When rutile nickel fluoride (P4$_2$/mnm) is calculated with r²SCAN+rVV10, the a-axis lattice constant is 4.627 Å and the lattice parameter c is 3.055 Å. In the lab, NiF2 (P42/mnm) shows a = 4.65, c = 3.08 Å (rutile). We ran DFT-PBE on HoCoO3 (Pnma) and found that its a-axis lattice constant is 5.498 Å, its b lattice parameter is 7.377 Å and its lattice parameter c is 5.127 Å. In the lab, it shows a = 5.416, b = 7.375, c = 5.144 Å (diffraction, on the paper's own axes). We ran revPBE+D3 on cesium bismuth telluride (CsBi$_4$Te$_6$) (C2/m) and found that its cell volume per atom is 35.8 Å³/atom. In the lab, it shows a volume of 36.49 Å³/atom (293 K, diffraction). When ordered Ba$_{0.5}$Sr$_{0.5}$TiO$_3$ (Fm$\bar{3}$m) is calculated with B3LYP, the calculated E$_g$ (direct) is 3.54 eV. In experiments on Ba0.5Sr0.5TiO3 (alloy, Pm-3m), the smallest direct gap is 3.96 eV (film, optical transmittance). When SrMg3SiN4 (I41/a) is calculated with DFT-PBE, the calculated E$_g$ (direct) is 2.75 eV. When CZTS (Cu$_2$ZnSnS$_4$) (I$\bar{4}$) is calculated with BLYP, the cell volume per atom is 21.8 Å³/atom. Measurements on Cu2ZnSnS4 (I-4) find a volume of 20.02 Å³/atom (293 K, diffraction). When cubic indium arsenide (F$\bar{4}$3m) is calculated with optB86b-vdW, the formation energy per atom is -0.20 eV per atom. In the lab, it shows a formation enthalpy of -58.6 kJ/mol (298 K). We ran r²SCAN0 on ordered Ba$_{0.6}$Sr$_{0.4}$TiO$_3$ (C2/m) and found that its calculated band-gap energy is 4.36 eV. In experiments on Ba0.6Sr0.4TiO3 (alloy, Pm-3m), the optical gap is 3.1 eV (ceramic, UV-vis absorption). When hexagonal Sc$_3$In (P6$_3$/mmc) is calculated with vdW-DF2, the formation energy per atom is -0.21 eV per atom. When η′-Cu$_6$Sn$_5$ is calculated with DFT-r2SCAN, the polycrystalline shear modulus G is 43.9 GPa, the isotropic modulus of elasticity E is 114 GPa, the polycrystalline Poisson's ratio ν is 0.297, the C$_{11}$ is 162 GPa, the C$_{12}$ is 60.7 GPa and the C$_{13}$ is 61.1 GPa. Measurements on it find a shear modulus of 35.9 GPa (ultrasonic pulse-echo), a Young's modulus of 94.4 GPa (ultrasonic pulse-echo) and a Poisson's ratio of 0.31 (ultrasonic pulse-echo). We ran B3LYP on Eu (Im-3m) and found that its polycrystalline shear modulus G is 8.06 GPa, its isotropic modulus of elasticity E is 19.8 GPa and its polycrystalline Poisson's ratio ν is 0.226. Experiment gives Eu (bcc, Im-3m) a shear modulus of 7.9 GPa (300 K), a Young's modulus of 18.2 GPa and a Poisson's ratio of 0.152. When CdCl2-type nickel iodide (R$\bar{3}$m) is calculated with r²SCAN+U+rVV10, the spin magnetic moment of Ni is 1.52 μ_B. In the lab, it shows an ordered moment of 1.6 μB (for Ni, 4.2 K, neutron diffraction). When rock-salt europium sulfide is calculated with HSE06+D3, the a-axis lattice constant is 5.859 Å. Measurements on EuS (Fm-3m) find a = 5.968 Å (cubic, 298.15 K). When corundum-type Co$_4$Nb$_2$O$_9$ is calculated with PBE+D3 (remark: D3 may have made this false), the spin magnetic moment of Co is 2.41 μ_B. Measurements on it find an ordered moment of 2.32 μB (trigonal, for Co, neutron diffraction). When Cs2CdGe3Se8 (P212121) is calculated with PBE0, the calculated band-gap energy is 3.33 eV. In the lab, it shows a band gap of 2.49 eV (orthorhombic). We ran B3LYP on Cs$_2$AgF$_4$ (Cmce) and found that its calculated E$_g$ (direct) is 3.46 eV.